Computed values

When K2BaTa2O7 (space group I4/mmm, no. 139) (constrained to the K2SrTa2O7 lattice) is calculated with DFT (r2SCAN), the theoretical Eg is 2.60 eV.
We ran SevenNet-0 (machine-learned potential) on MoIrCo6 (space group P4/mmm, no. 123) and found that its ΔEf is -0.04 eV/atom.
When BaPbCoGe2 (space group I4mm) (on the lattice of BaPbRhGe2) is calculated with PBEsol+DMFT, the largest screened d-shell local moment in the paramagnetic phase is 0.421 μB, the instantaneous d-shell moment (maximum over sites) is 1.449 μB and the ratio of the quasiparticle effective mass to the band mass is 1.502.
When Sc4AsTeSeS (space group Imma, no. 74) (ordered Imma structure with 100% unlike-atom pairs) is calculated with DFT (r2SCAN), the density ρ is 4.916 g/cm³, the nearest-neighbor distance averaged over all atoms is 2.661 angstrom, the cell length a is 7.725 angstrom, the b is 11.01 angstrom and the lattice parameter c is 7.837 angstrom.
We ran DFT (r2SCAN) on FeCuC5N6O (space group I4mm, no. 107) (-0.8% biaxial strain parallel to (110)) and found that its magnetization M is 0.07 μB per atom.
When BeCdHgSe3 (space group P3m1, no. 156) is calculated with DFT-PBEsol, the V/N is 24.5 Å3/atom.
When Ca3Sc2O6 (space group I4/mmm, no. 139) is calculated with hybrid DFT (HSE06), the V/N is 13.8 Å3/atom.
We ran DFT (LDA) on a two-dimensional (2D) nanosheet of Hg3Ga3Se4Te2 and found that its theoretical Eg is 0.00 eV.
We ran TM on SnSTe (space group F-43m, no. 216) and found that its D(E) averaged from about 0.4 eV below to about 0.4 eV above EF is 0.303 states/eV per atom.
We ran HSE06+D3 on C5H4N2O2 (space group P21/m, no. 11) (uniaxial [010] strain of -1%) and found that its average electron effective mass is 2.74 mₑ.
We ran non-SCC DFTB (tight binding) on coesite (silica) (space group C2/c, no. 15) and found that its V/N is 11.0 Å3/atom. In experiments on it, the volume is 12.71 Å³/atom (diffraction).
When BaCa2GaO4F (space group I4/mcm, no. 140) is calculated with hybrid DFT (HSE06), the cell length a is 6.657 angstrom, the lattice parameter c is 11.15 angstrom, the density ρ is 4.976 g/cm³ and the nearest-neighbor distance averaged over all atoms is 2.134 angstrom.